Calculated properties

Compound  Space group  Case  Method  Remark  Result  measured
CaSnI4 (calcium tin iodide)  C2/m  -  rVV10  -  formation energy -1.44 eV/atom  -
Pb3SnTe4 (lead tin telluride)  C2/m  -  HSE06 hybrid DFT  -  formation energy -0.42 eV/atom  -
BaSrCrTaO6  F-43m  -  PBEsol+U  not the ground state  largest spin moment on one atom 2.771 μB  -
BaMgCu2P2 (barium magnesium copper phosphide)  P-3m1  (11-20) biaxial strain, ε = +1%  BEEF-vdW  -  volume 19.5 Å³/atom  -
SnPb3C2Ge2  Pmm2  +1.6% biaxial (001) strain at constant perpendicular cell length  DFT (PBEsol)  -  lowest optical phonon at the zone centre (negative if imaginary) 28.25 cm⁻¹  -
Bi3SbTe4S2  Pm  -  r2SCAN+D3(BJ)  -  mean electron effective mass 0.11 m_e  -
Cr2Ir intermetallic  Cmcm  -  PET-OMat-S (machine-learned potential)  -  volume 12.8 Å³/atom  -
MgTiGa6  P4/mmm  -  optB86b-vdW  -  formation energy -0.19 eV/atom  -
TaNb2Cr2Mo intermetallic  Cmmm  (010) biaxial strain, ε = +2.4%  CHGNet 0.3.0 (machine-learned potential)  -  lowest optical phonon at the zone centre (negative if imaginary) 35.47 cm⁻¹  -
Zr2Se (zirconium selenide)  P63/mmc  +1.5% biaxial (11-20) strain at constant perpendicular cell length  TM  -  density of states within about 0.2 eV of the Fermi level 0.559 states/eV per atom; energy relative to the unstrained cell 8.305 meV/atom; mean in-plane stress, positive in tension 4.028 GPa  -
Sr2LuFeO6 (strontium lutetium iron oxide)  Fm-3m  -  HSEsol  not the ground state; without LO-TO splitting  highest zone-center phonon frequency 815 cm-1  -
TlCuS (thallium copper sulfide)  P4/nmm  using the TlCuSe cell parameters  r2SCAN+rVV10  doubtful  lowest optical phonon at the zone centre (negative if imaginary) 23.14 cm⁻¹  -
Ca2Mg2AsS2Cl  Imm2  -  vdW-DF3-opt1  -  volume 21.3 Å³/atom  -
CoWF6 (cobalt tungsten fluoride)  R-3  -  HSE06 hybrid DFT  -  formation energy -2.52 eV/atom  -
HgMg3Te3Se  R3m  -  r2SCAN meta-GGA  -  density 4.729 g/cm³; mean distance to the nearest neighbour 2.689 Å; lattice constant a 9.016 Å; lattice constant c 11.00 Å; mean distance from Se to its 4 nearest neighbours 2.659 Å; mean distance from Te to its 4 nearest neighbours 2.799 Å  -
Rb2K2Na4SeS3  I4mm  -  r2SCAN meta-GGA  doubtful  hole mass (harmonic mean over directions) 1.484 m_e  -
MgHfSiO5  Cc  at 4 GPa  DFT (PBEsol)  -  volume 11.8 Å³/atom  -
Rb4Au4SeS3  Imm2  -  HSE06 hybrid DFT  -  calculated band gap 2.85 eV  -
Ga5N4As  I-4m2  -  HSE06 hybrid DFT  -  density of states within about 0.2 eV of the Fermi level 0.051 states/eV per atom  -
Zn2CdHgSe4 (zinc cadmium mercury selenide)  I-42m  -  DFT (PBEsol)  -  elastic constant C33 76.54 GPa; elastic constant C44 28.85 GPa; highest zone-centre vibration of the computed cell 204.9 cm⁻¹; Poisson's ratio (Hill average) 0.342; longitudinal speed of sound in a polycrystal 3.691 km/s; transverse speed of sound in a polycrystal 1.809 km/s  -
Ta3Au intermetallic  Cmmm  -  HSE06 hybrid DFT  -  formation energy -0.07 eV/atom  -
NaTlS  P3m1  -  MACE-MPA-0 (machine-learned potential)  -  elastic constant C44 1.84 GPa; Poisson's ratio (Hill average) 0.360; longitudinal speed of sound in a polycrystal 2.047 km/s; transverse speed of sound in a polycrystal 0.957 km/s; elastic Debye temperature 104.8 K  -
HfPd intermetallic  Pmma  -  DFT-LDA  -  density of states within about 0.2 eV of the Fermi level 0.898 states/eV per atom; mean Fermi velocity 3.917 10⁵ m/s  -
Ti2WC2Si  P3m1  -  DFT (PBEsol)  -  lowest optical phonon at the zone centre (negative if imaginary) 70.91 cm⁻¹  -
ScBiO4  Cmmm  -  r2SCAN meta-GGA  -  mean electron effective mass 0.25 m_e  -
ZnCdAl2Br8 (zinc cadmium aluminum bromide)  P1  -  SevenNet-l3i5+D3(BJ) (machine-learned potential)  -  formation energy -1.13 eV/atom  -
Hf3PtSe8 (hafnium platinum selenide)  P-3m1  -  rVV10  without LO-TO splitting  highest zone-center phonon frequency 218 cm-1  -
Lu3AuO6  P-1  -  HSE12  -  elastic Debye temperature 386.8 K  -
SiSSe  Ima2  +2% biaxial strain in the (010) plane  rVV10  doubtful: it relaxed to a cell whose proportions differ from the given one's by over 8%  lowest optical phonon at the zone centre (negative if imaginary) 63.30 cm⁻¹  -
SrCa3Zn2 intermetallic  P4mm  -  PET-MAD-S 1.6 (machine-learned potential)  -  volume 32.0 Å³/atom  -
In2AlNAs2  I-4m2  -  PET-OMAD-S (machine-learned potential)  -  bulk modulus 77 GPa  -
NiAl intermetallic  Imma  -  HSE06 hybrid DFT  -  volume 11.9 Å³/atom  NiAl (Pm-3m): volume 11.96 Å³/atom (diffraction)